Calculated properties

Calculations on WSi (P213, cubic) (uniaxial strain ε = +4.5% along [111]) with rMGGAC yield an electronic DOS in a window of about ±0.2 eV centered on the Fermi energy of 0.557 states/eV per atom.
Calculations on NbW3SSe7 (P3m1, trigonal) (at 4.5 gigapascals) with r2SCAN+D3(BJ) yield a mean atomic volume of 19.1 Å^3/atom.
With MACE-MPA-0+D3(BJ) (machine-learned potential), we obtain for Pb2Hg2STe3 (P3m1) (remark: without LO-TO splitting) a highest phonon wavenumber at q = 0 (without LO–TO splitting) of 179 cm-1.
With SevenNet-l3i5 (machine-learned potential), we obtain for In3Ga2Sb5 (I-4m2) a K_0 of 33 GPa.
Calculations on C20H13Br2Sb (P-1, triclinic) with rVV10 (remark: doubtful: it relaxed to a cell whose proportions differ from the given one's by over 8%) yield a harmonic mean of the directional hole effective masses of 5.560 m_e, a polycrystalline shear modulus in the Voigt-Reuss-Hill approximation of 4.39 GPa, a VRH Young's modulus of 11.78 GPa and an isotropic Poisson ratio (VRH) of 0.341.
Calculations on Cs3Au2I (C2/c) with DFT (r2SCAN) yield an electron effective mass of 0.84 m_e.
With HLE16, we obtain for SrCu2O2 (I41/amd, tetragonal) (under biaxial strain of +2% in the (100) plane) an electron effective mass of 0.80 m_e.
Calculations on YCr2Si2 (I4/mmm, tetragonal) with AM05 yield a computed energy band gap of 0.00 eV.
Calculations on Sr2W3O8 (C2/m, monoclinic) (-3.6% biaxial (010) strain at constant perpendicular cell length) with DFT (PBEsol) yield an electronic DOS in a window of about ±0.4 eV centered on the Fermi energy of 0.117 states/eV per atom, a strain energy E_s of 43.87 meV atom⁻¹ and an average in-plane stress (σ_xx + σ_yy)/2 (tensile > 0) of -15.67 GPa.
With BLYP, we obtain for Ba2CoCuN2 (Pmmm, orthorhombic) a net magnetization of 0.00 Bohr magnetons per atom.
Calculations on ZrRh6Al (P4/mmm, tetragonal) with DFT (PBEsol) yield a mean atomic volume of 14.2 Å^3/atom.
Calculations on Rh2MnIn (P4/mmm, tetragonal) (parallel spins) with WC yield a net magnetization of 1.10 Bohr magnetons per atom.
Calculations on Cs2RuCl5Br (I4mm, tetragonal) (uniaxial strain ε = +1.5% along [100]) with DFT (r2SCAN) yield a unit-cell parameter c of 10.21 Å, a theoretical density of 3.696 g/cm^3, an average distance from each atom to its closest neighbor of 2.654 Å, a shortest Cl–neighbor distance in the first coordination shell of 2.339 Å, a largest Cl–ligand distance in the first coordination shell of 2.360 Å and an average lateral strain of -0.401 %.
Calculations on TiNi3 (P63/mmc, hexagonal) with OFR2 (remark: doubtful: it includes the strain energy of another functional's geometry) yield a heat of formation of -0.48 eV per atom. As measured, TiNi3 (DO24, P63/mmc) has a formation enthalpy of -0.36 eV/atom.
Calculations on Zn2SnSiO6 (R3, rhombohedral) with SevenNet-0 (machine-learned potential) yield a heat of formation of -1.78 eV per atom.
Calculations on TeOI2 (Pmmn, orthorhombic) with r2SCAN+D3(BJ) yield an electron effective mass of 0.40 m_e.
With DFT (r2SCAN), we obtain for TiPdSi2 (P4/mmm, tetragonal) (under biaxial strain of +1% in the (001) plane) a lattice parameter along the a axis of 4.020 Å, a unit-cell parameter c of 3.509 Å, a theoretical density of 6.163 g/cm^3, an average distance from each atom to its closest neighbor of 2.668 Å, a shortest Ti–neighbor distance in the first coordination shell of 2.668 Å and a largest Ti–ligand distance in the first coordination shell of 2.842 Å.
With r2SCAN+D3(BJ), we obtain for C10H12N2 (Cc, monoclinic) (at 1 gigapascals) a mean atomic volume of 8.1 Å^3/atom. Measurements on C10H12N2 (Cc) at ambient pressure find a volume of 8.86 Å³/atom (100 K, diffraction).
With DFT (PBEsol), we obtain for Be3Zn3Se5Te (P3m1) a K_0 of 67 GPa.
With r2SCAN+rVV10, we obtain for C20H8F2Mn2O8S2 (P-1) a theoretical density of 1.862 g/cm^3, an average distance from each atom to its closest neighbor of 1.213 Å, a lattice parameter along the a axis of 7.930 Å, a b-axis length of 8.864 Å, a unit-cell parameter c of 9.458 Å and a first-shell ⟨d⟩ at the F site of 1.353 Å.
With DFT (r2SCAN), we obtain for NbNiSi3 (Cmmm, orthorhombic) (uniaxial strain ε = +1.6% along [001]) a lattice parameter along the a axis of 3.812 Å, a b-axis length of 20.13 Å, a unit-cell parameter c of 3.742 Å, a theoretical density of 5.455 g/cm^3, an average distance from each atom to its closest neighbor of 2.278 Å and a shortest Nb–neighbor distance in the first coordination shell of 2.729 Å.
With PET-OMat-S (machine-learned potential), we obtain for La2Ni3MnSn4 (P-4m2, tetragonal) (remark: not the ground state) a heat of formation of -0.50 eV per atom.
Calculations on Hg4Zn2S3Te3 (P3m1, trigonal) (at 3 gigapascals) with SevenNet-0 (machine-learned potential) yield a mean atomic volume of 27.8 Å^3/atom.
With DFT (PBEsol), we obtain for CdPbF6 (R-3, rhombohedral) (at 6 gigapascals) a mean atomic volume of 13.5 Å^3/atom.